{"compound": "B6N5P", "space_group": "P-62m", "system": "at 4.5 GPa", "method": "rev-vdW-DF2", "ΔV/V0 [%]": -9.075}
{"compound": "AlNiCoFe", "space_group": "#99", "method": "PBEsol", "volume per atom [A^3/atom]": 11.3}
{"compound": "Ni2PtMn", "space_group": "#166", "method": "PET-OMat-S (machine-learned potential)", "remark": "not the ground state", "isotropic shear modulus μ (Hill approximation) [GPa]": 70.03, "E_Hill [GPa]": 182.5, "elastic constant C11 [GPa]": 264.7, "elastic constant C12 [GPa]": 91.34, "elastic constant C13 [GPa]": 96.23, "elastic constant C33 [GPa]": 297.9}
{"compound": "MnFe2PtNi8", "space_group": "P4mm", "method": "PET-OMat-S (machine-learned potential)", "remark": "without LO-TO splitting", "highest phonon wavenumber at q = 0 (without LO–TO splitting) [cm^-1]": 276}
{"compound": "PtPdGe", "space_group": "#38", "method": "PBEsol", "lowest q = 0 optical phonon frequency ν_opt (minus sign if imaginary) [cm^-1]": 56.77}
{"compound": "HfTiO4", "space_group": "Pc", "method": "PBE", "E_form [eV per atom]": -3.33, "experiment": "HfTiO4 (orthorhombic alpha-PbO2 type, disordered, Pbcn): formation enthalpy = -2034 kJ/mol (powder, 298 K, oxide-melt solution calorimetry with tabulated oxide enthalpies)"}
{"compound": "VNb4ZrN6", "space_group": "#156", "method": "PBEsol", "electronic density of states near the Fermi level (within about 0.4 eV) [states/eV per atom]": 0.531}
{"compound": "GaIn4P2As3", "space_group": "#44", "system": "under biaxial strain of +3% in the (100) plane, other dimensions fixed", "method": "PBE", "E(ε) − E(0) [meV atom⁻¹]": 18.55, "mean in-plane stress (negative in compression) [GPa]": 3.450}
{"compound": "Ti2NbVO8", "space_group": "Pmmm", "system": "-2% biaxial strain in the (100) plane", "method": "PBEsol", "electronic density of states near the Fermi level (within about 0.4 eV) [states/eV per atom]": 0.432, "electron spin polarization in an energy window around EF [%]": 63.52, "maximum local spin moment [μ_B]": 1.264, "E(ε) − E(0) [meV atom⁻¹]": 10.75, "mean in-plane stress (negative in compression) [GPa]": -7.704}
{"compound": "Y2Mn2N3Cl3", "space_group": "P-6m2", "method": "PBE", "remark": "doubtful", "electron spin polarization in an energy window around EF [%]": 33.01}
{"compound": "HfTi3Ge4Si4", "space_group": "C2", "method": "PET-OMat-S (machine-learned potential)", "bulk modulus K [GPa]": 121}
{"compound": "Zn3HgMgTe5", "space_group": "#160", "method": "PET-MAD-S 1.6 (machine-learned potential)", "E_form [eV per atom]": -0.60}
{"compound": "rock-salt columbium carbide", "system": "at a pressure of 3 GPa", "method": "BLYP", "theoretical band gap [eV]": 0.00, "experiment": "NbC (Fm-3m) at ambient pressure: band gap = 0 eV (a metal, no gap)"}
{"compound": "HfZr2Se6", "system": "sheet", "method": "HSE06", "ionization potential (IP) [eV]": 5.99}
{"compound": "Sn8Ag3Au5", "space_group": "#164", "method": "PBE", "electronic density of states near the Fermi level (within about 0.4 eV) [states/eV per atom]": 0.355}
{"compound": "SiGe", "space_group": "#166", "system": "under biaxial strain of +1% in the (0001) plane, other dimensions fixed", "method": "PET-MAD-S 1.6 (machine-learned potential)", "lowest q = 0 optical phonon frequency ν_opt (minus sign if imaginary) [cm^-1]": 81.64}